Simulation summary

Formula & Space group & Case & Method & Remark & Result & experimental value \\
\hline
cubic CdF2 & - & fixed CaF2 cell & DFT (PBEsol) & - & average high-frequency dielectric constant 2.908; isotropically averaged refractive index n(λ → ∞) 1.705; birefringence (ne − no) 0.000 & unstrained CdF2 (C1 (fluorite), Fm-3m): refractive index 1.56 (at 589 nm); unstrained CdF2 (Fm-3m): electronic permittivity 2.4 \\
ordered Sn0.5Si0.5O2 & Cmmm & (100) plane strained biaxially by -1.6% & r²SCAN+D3(BJ) & - & average high-frequency dielectric constant 3.792 & - \\
B1 CaS & - & - & DFT (PBE) & - & average high-frequency dielectric constant 4.988; isotropically averaged refractive index n(λ → ∞) 2.233; birefringence (ne − no) 0.000 & - \\
ordered CuAl0.5Ga0.5S2 & I-4 & - & DFT (PBE) & doubtful & average high-frequency dielectric constant 7.603; isotropically averaged refractive index n(λ → ∞) 2.757 & - \\
SnF2 & P41212 & - & DFT (r2SCAN) & - & average high-frequency dielectric constant 3.078; isotropically averaged refractive index n(λ → ∞) 1.754; birefringence (ne − no) 0.014 & - \\
Rb4CdAsP & R3m & - & DFT (PBEsol) & doubtful & average high-frequency dielectric constant 5.203; isotropically averaged refractive index n(λ → ∞) 2.281 & - \\
CaMgAsI & Pmm2 & under biaxial strain of +3% in the (001) plane, other dimensions fixed & DFT (PBEsol) & doubtful & average high-frequency dielectric constant 5.434; isotropically averaged refractive index n(λ → ∞) 2.331 & - \\
TlI-type AgCl & Cmcm & - & DFT (r2SCAN) & - & average high-frequency dielectric constant 4.857; isotropically averaged refractive index n(λ → ∞) 2.204 & AgCl (Fm-3m): electronic permittivity 3.92 (298 K), refractive index 2 (rounded) \\
rock-salt SrSe & - & - & DFT (PBEsol) & - & average high-frequency dielectric constant 5.402; isotropically averaged refractive index n(λ → ∞) 2.324; birefringence (ne − no) 0.000 & electronic permittivity 4.24, refractive index 2.22 (at 589 nm) \\
InAlN2 & I-42d & +3.6% biaxial strain in the (001) plane & DFT (PBEsol) & doubtful & average high-frequency dielectric constant 6.418; isotropically averaged refractive index n(λ → ∞) 2.533 & - \\
ordered GaP0.5As0.5 & P-4m2 & under biaxial strain of +1% in the (100) plane, other dimensions fixed & DFT (PBEsol) & doubtful & average high-frequency dielectric constant 12.40; isotropically averaged refractive index n(λ → ∞) 3.521 & - \\
zinc-blende AlAs & F-43m & - & DFT (PBE) & - & average high-frequency dielectric constant 9.500; isotropically averaged refractive index n(λ → ∞) 3.082; birefringence (ne − no) 0.000 & electronic permittivity 8.16 (zincblende), refractive index 3.1 (at 676.6 nm) \\
zinc-blende AlP & F-43m & (111) plane strained biaxially by +3% & DFT (PBE) & - & average high-frequency dielectric constant 8.269; isotropically averaged refractive index n(λ → ∞) 2.876; birefringence (ne − no) -0.054 & unstrained AlP (zinc-blende, F-43m): electronic permittivity 7.5; unstrained AlP (zincblende, F-43m): refractive index 3 (300 K) \\
SnO2 & P42/nmc & - & DFT (PBE) & doubtful & average high-frequency dielectric constant 5.495; isotropically averaged refractive index n(λ → ∞) 2.344 & SnO2 (rutile, P42/mnm): electronic permittivity 4, refractive index 2.006 \\
ordered WS1.5Se0.5 & P3m1 & (0001) plane strained biaxially by +1% & PBE+D3(BJ) & doubtful & average high-frequency dielectric constant 12.17; isotropically averaged refractive index n(λ → ∞) 3.488 & - \\
HfC & P63mc & - & DFT (PBEsol) & doubtful & average high-frequency dielectric constant 14.58 & - \\
Sr2ZnN2 & I4/mmm & -1% biaxial strain in the (100) plane & DFT (PBEsol) & doubtful & average high-frequency dielectric constant 6.560; isotropically averaged refractive index n(λ → ∞) 2.561 & - \\
ordered LiTa0.5Nb0.5S3 & R3 & (0001) plane strained biaxially by -1% & DFT (PBE) & doubtful & average high-frequency dielectric constant 14.58; isotropically averaged refractive index n(λ → ∞) 3.818 & - \\
AlVO4 & P-421m & - & DFT (PBEsol) & doubtful & average high-frequency dielectric constant 10.06; isotropically averaged refractive index n(λ → ∞) 3.171 & - \\
ordered Cd0.5Zn0.5S0.5Se0.5 & P3m1 & (0001) plane strained biaxially by +1% & DFT (PBE) & doubtful & average high-frequency dielectric constant 6.717 & - \\
SrAl2TiO6 & P4/mmm & - & DFT (PBE) & doubtful & average high-frequency dielectric constant 10.00; isotropically averaged refractive index n(λ → ∞) 3.162 & - \\
AgI & F-43m & initial space group I-4m2 & PBE+D3(BJ) & - & average high-frequency dielectric constant 5.272 & electronic permittivity 4.9 (zincblende) \\
rhombohedral CsGeI3 & - & (11-20) plane strained biaxially by +1% & DFT (PBEsol) & doubtful & average high-frequency dielectric constant 7.590; isotropically averaged refractive index n(λ → ∞) 2.755 & - \\
B4As3Sb & Cm & (001) plane strained biaxially by -1% & DFT (PBEsol) & doubtful & average high-frequency dielectric constant 10.33; isotropically averaged refractive index n(λ → ∞) 3.214 & - \\